First-principles data

LDA gives ReB2-type ruthenium diboride (P6<sub>3</sub>/mmc, No. 194) a volume of 8.6 Å³/atom. As measured, RuB2 (Pmmn) has a volume of 8.97 Å³/atom (diffraction).